Simulation summary

With rev-vdW-DF2, we obtain for tetragonal Pb2 S1 Se1 (P4mm) a volume of 28.0 Å³ per atom. With PET-OMat-S (machine-learned potential), we obtain for GeSb2Se2Te2 (R-3m) (+1.5% biaxial strain in the (0001) plane) a volume of 27.8 Å³ per atom. Calculations on orthorhombic Ca2 O6 Ti1 Zr1 (Pmm2) with MACE-MPA-0 (machine-learned potential) yield a volume of 14.3 Å³ per atom. Calculations on trigonal C1 Ge1 Pb1 Sn1 (P3m1) with RPBE yield a volume of 26.0 Å³ per atom. With PET-MAD-S 1.6 (machine-learned potential), we obtain for orthorhombic Co1 Hf1 Ni1 Y1 (Pmc21) a volume of 17.6 Å³ per atom. Calculations on MnPt3O8 (C2/m) (-1.5% biaxial strain in the (001) plane) with PBE yield a volume of 10.6 Å³ per atom. With PBE, we obtain for trigonal Ba1 Ge2 Mg1 O8 Sr2 (P-3m1) a volume of 14.4 Å³ per atom. With PBEsol, we obtain for Chevrel-phase LiMo6Se8 (+1% uniaxial strain along [1-100]) a volume of 19.7 Å³ per atom. With PBEsol, we obtain for cubic samarium(II) sulfide (Fm-3m) (+2% uniaxial strain along [110]) a volume of 23.2 Å³ per atom. When unstrained SmS (Fm-3m) is measured, the volume is 23.15 Å³/atom (diffraction). Calculations on HfSnO4 (Cmmm) with PET-MAD-S 1.6 (machine-learned potential) yield a volume of 12.3 Å³ per atom. Calculations on monoclinic Si4 Ta3 Zr1 (Pm) with PBEsol yield a volume of 15.5 Å³ per atom. With LDA, we obtain for trigonal Cl1 I2 Na3 (P-3m1) (-1.5% biaxial strain in the (0001) plane) a volume of 26.7 Å³ per atom. With PBEsol, we obtain for monoclinic Ni1 Pt1 Si1 (Pm) a volume of 12.7 Å³ per atom. With PBEsol, we obtain for Ni3Au3Sn2 (Pmm2) a volume of 15.6 Å³ per atom. With PBEsol, we obtain for orthorhombic La1 N1 O2 Ti1 (I212121) a volume of 12.1 Å³ per atom. With PET-OMAD-S (machine-learned potential), we obtain for hexagonal titanium monosulphide (P-6m2) (-1% uniaxial strain along [0001]) a volume of 14.2 Å³ per atom. As measured, unstrained TiS (R-3m) has a volume of 14.86 Å³/atom (diffraction). Calculations on Pb5SeTe4 (R-3m) (-4.5% uniaxial strain along [11-20]) with LDA yield a volume of 30.5 Å³ per atom. Calculations on tetragonal B1 C1 Co4 (I422) with PBEsol yield a volume of 8.3 Å³ per atom. With PET-OMAD-S (machine-learned potential), we obtain for monoclinic Ge2 Na6 Zn1 (C2/m) a volume of 24.8 Å³ per atom. Calculations on hexagonal Mo1 N2 Nb1 (P-6m2) (at 2.5 GPa) with MACE-MPA-0 (machine-learned potential) yield a volume of 10.5 Å³ per atom. With PBE, we obtain for tetragonal Cd4 O4 Sb1 Y1 (P4/mmm) (at 2.5 GPa) a volume of 17.9 Å³ per atom. With PBE, we obtain for Na4CdTl3 (P-4m2) a volume of 27.3 Å³ per atom. With PW91, we obtain for monoclinic Al1 Fe1 O6 Sb2 (C2/m) (remark: doubtful) a volume of 11.7 Å³ per atom. Calculations on layered lithium cobalt dioxide (R-3m) (+1.5% uniaxial strain along [0001]) with LDA yield a volume of 7.8 Å³ per atom. In experiments on unstrained LiCoO2 (R-3m), the volume is 8.04 Å³/atom (298 K, diffraction). Calculations on L12 TaIr3 (Pm-3m) with SevenNet-0 (machine-learned potential) yield a volume of 15.2 Å³ per atom. When it is measured, the volume is 14.67 Å³/atom (diffraction). With PBE, we obtain for Ga5AlAs6 (Cm) (+1% biaxial strain in the (001) plane) a volume of 24.2 Å³ per atom. Calculations on anatase (titanium(IV) oxide) (+1% uniaxial strain along [110]) with SCAN yield a volume of 11.4 Å³ per atom. When unstrained TiO2 (I41/amd) is measured, the volume is 11.37 Å³/atom (298 K, diffraction). With PBEsol, we obtain for orthorhombic As2 Bi2 Nb3 Ta1 (Pmm2) (+1.5% uniaxial strain along [001]) a volume of 19.9 Å³ per atom. With PBEsol, we obtain for CsSi (I41/acd) (+1.5% biaxial strain in the (100) plane) a volume of 36.3 Å³ per atom. When unstrained CsSi (P-43n) is measured, the volume is 38.53 Å³/atom (293 K, diffraction). With PBE, we obtain for rhombohedral Al1 Bi1 Fe2 O6 (R3) (-4.5% biaxial strain in the (0001) plane) a volume of 10.9 Å³ per atom. Calculations on hexagonal Cd1 K2 Sb2 Zn1 (P-6m2) with PBEsol yield a volume of 32.3 Å³ per atom. With rigid-ion Morse (force field), we obtain for rhombohedral Mg1 O6 Si2 Zn1 (R3) (+1% biaxial strain in the (10-10) plane) a volume of 9.3 Å³ per atom.